Simulation summary

When orthorhombic Ba3RhO5 (space group Immm) is calculated with r²SCAN, the bulk modulus is 103 GPa.
When a triclinic TeSe3O(1-11) slab (space group P1) is calculated with r2SCAN+rVV10, the surface energy is 0.27 J/m².
When orthorhombic Cd2ZnSe3 (space group Imm2) is calculated with r²SCAN, the density is 5.47 g/cm³ and the energy above competing phases is 8 meV/atom.
We ran r2SCAN+rVV10 on CdZn2Se3 (space group Cc) and found that its shear modulus is 23 GPa and its Young's modulus is 62 GPa.
We ran r²SCAN on La2Pd2O7 (space group Fd-3m) and found that its bulk modulus is 178 GPa.
When cubic Sr3ZnO (space group Pm-3m) is calculated with r²SCAN, the bulk modulus is 37 GPa.
We ran r²SCAN on monoclinic Cr2TcS4 (space group C2/m) and found that its energy of formation is -0.86 eV per atom.
When triclinic Cs3B3Se10 (space group P-1) is calculated with r2SCAN+rVV10, the energy of formation is -0.67 eV per atom.
We ran HSE on orthorhombic Ca2PF (space group Pnma) and found that its calculated least direct gap is 1.68 eV and its density is 2.58 g/cm³.
We ran HSE on langasite-type La3Zn3Ge2SbO14 and found that its volume is 13.7 Å³ per atom. Experimentally, La3Zn3Ge2SbO14 (C2) has a volume of 13.53 Å³/atom (diffraction).
We ran r²SCAN on Cd3O2S (space group Cc) and found that its lattice thermal conductivity in its best direction at 300 K by the Boltzmann equation in r2SCAN is 4.04 W/(m K), its mean lattice thermal conductivity with one isotope of each element at 300 K by the Boltzmann equation in r2SCAN is 3.82 W/(m K), its share of the heat-carrying phonons' scattering that is by four-phonon collisions at 300 K by the Boltzmann equation in r2SCAN is 18.7 %, its free path beyond which half of the heat is carried at 300 K by the Boltzmann equation in r2SCAN is 23.7 nm, its lattice thermal conductivity along a at 300 K by the Boltzmann equation in r2SCAN is 3.89 W/(m K) and its lattice thermal conductivity along b at 300 K by the Boltzmann equation in r2SCAN is 3.41 W/(m K).
We ran HSEsol on NaScSnO4 (space group Pmc21) and found that its volume is 11.6 Å³ per atom.